DFT results

Compound & Symmetry & Case & expt. & Method & Remark & Result \\
\hline
ZnTl2F4 & I4/mmm & +1% equibiaxial strain in (001) & - & r²SCAN & - & absorption edge at α = 10 μm⁻¹ 4.328 eV; spectral reflectance at 589 nm 10.01 %; n(589 nm) 1.926; extinction coefficient κ (λ = 589 nm) 0.000; n(193 nm) 1.863; extinction coefficient κ (λ = 193 nm) 0.736 \\
PtFe2 & P-3m1 & P = 5 GPa & - & r²SCAN-L & - & magnetization M 2.09 μB/atom \\
V2Hf3C3N2 & I4/mmm & - & - & GGA-PBEsol & without LO-TO splitting & highest-frequency Γ mode without LO–TO splitting 725 1/cm \\
4H-silver & P63/mmc & -3% [0001] uniaxial strain & - & GGA-PBEsol & doubtful: the k-mesh, or the interpolation on it, may be too coarse & energy difference ΔE with respect to the unstrained lattice 7.360 meV per atom; tension-positive uniaxial stress -3.760 GPa \\
BiHgAsSe & R3m & - & - & MN15 & - & theoretical energy gap 1.27 eV \\
BiEu2Sb2 & Immm & - & - & r²SCAN & - & magnetization M 2.73 μB/atom \\
C6H6B2F2O4 & P-1 & - & - & LDA & - & theoretical minimum direct band gap 2.980 eV \\
ordered Cd0.125Zn0.875O & P3m1 & - & - & GGA-PBEsol & - & theoretical energy gap 0.46 eV \\
Bi2PtCs2 & Cmcm & - & - & TASK & - & m_e* 0.65 m_e \\
AlPtTcTi & F-43m & - & - & vdW-DF2 & - & formation energy per atom -0.84 eV/atom \\
TiNiAl6 & C2/m & C2/m order with 83% unlike pairs & - & GGA-PBEsol & - & volume 14.8 Å³ per atom \\
In2Ta3 & R-3m & P = 2 GPa & - & LAK & - & electronic density of states near the Fermi level (within about 0.2 eV) 0.533 states/eV per atom \\
A-lanthanum oxide & - & -2% [11-20] uniaxial strain & unstrained La2O3 (P-3m1): band gap 5.5 eV (optical edge) & PBE0@PBE & - & theoretical energy gap 6.40 eV \\
Al2Ga3InAs2Sb4 & P1 & 36% unlike-species pairs, P1 ordering & - & r²SCAN & - & energy relative to the P1 ordering with 50% unlike pairs 7.228 meV per atom \\
Cu3Pd2 & I4/mmm & - & - & r²SCAN & - & volume 12.9 Å³ per atom \\
GaIn4As2Sb3 & I-4m2 & +2% uniaxial strain along [100] & - & vdW-DF2 & - & volume 35.9 Å³ per atom \\
C8H20Cu2I2N4S4 & P-1 & - & - & DSH+SOC & - & theoretical energy gap 4.91 eV \\
GeSc2S2Te2 & Pmm2 & P = 0.5 GPa & - & PET-OMAD-S (machine-learned potential) & - & volume 24.0 Å³ per atom \\
ZnCd5Se5Te & P3 & - & - & r²SCAN & - & formation energy per atom -0.72 eV/atom \\
4H-ZnS & P63mc & - & ZnS (phase not stated): electron mass 0.27 m_e (300 K, zincblende and wurtzite not distinguished) & optB88-vdW & - & m_e* 0.16 m_e \\
GaScYN3 & Imm2 & - & - & LAK & - & hole conductivity effective mass (directional harmonic mean) 0.533 m_e \\
Mn2SrF6 & P-31m & - & - & DD-r²SCANH & - & maximum local spin moment 4.687 Bohr magnetons \\
GdCuSi & P63/mmc & -4.5% biaxial strain in the (10-10) plane & - & GGA-PBEsol & - & volume 17.3 Å³ per atom \\
Cd2BaP2 & P-3m1 & +3% equibiaxial strain in (11-20), other strain components zero & - & GGA-PBEsol & - & minimum optical phonon frequency ω_min at the Γ point (imaginary modes negative) 61.75 1/cm \\